First-principles data

[PBE] hexagonal KCo2In9 [No. 191], 0.5 GPa (remark: without LO-TO splitting): highest phonon wavenumber at q = 0 (without LO–TO splitting) = 244 cm^-1
[PET-OMAD-S (machine-learned potential)] monoclinic NbW3 [No. 10] (remark: without LO-TO splitting): highest phonon wavenumber at q = 0 (without LO–TO splitting) = 234 cm^-1
[PBE] TiTaC2 [P4/mmm] (remark: without LO-TO splitting): highest phonon wavenumber at q = 0 (without LO–TO splitting) = 623 cm^-1
[MACE-MPA-0 (machine-learned potential)] CsCl-type cobalt monosilicide [No. 221] (remark: without LO-TO splitting): highest phonon wavenumber at q = 0 (without LO–TO splitting) = 296 cm^-1; vs expt.: CoSi (B20 cubic, P213): highest zone-centre phonon 423.4 cm⁻¹ (single crystal, 40 K, inelastic neutron scattering)
[SevenNet-0 (machine-learned potential)] monoclinic Sc4O3Se3 [No. 10] (remark: without LO-TO splitting): highest phonon wavenumber at q = 0 (without LO–TO splitting) = 484 cm^-1
[PBEsol] SiGe3C4 [P-43m], +2% uniaxial strain along [001] (remark: without LO-TO splitting): highest phonon wavenumber at q = 0 (without LO–TO splitting) = 769 cm^-1
[optB88-vdW] cubic CsRbSnCl6 [No. 216] (remark: without LO-TO splitting): highest phonon wavenumber at q = 0 (without LO–TO splitting) = 287 cm^-1
[MACE-MPA-0 (machine-learned potential)] double perovskite barium magnesium tungstate [No. 225] (remark: without LO-TO splitting): highest phonon wavenumber at q = 0 (without LO–TO splitting) = 773 cm^-1; vs expt.: highest zone-centre phonon 812 cm⁻¹ (powder, Raman)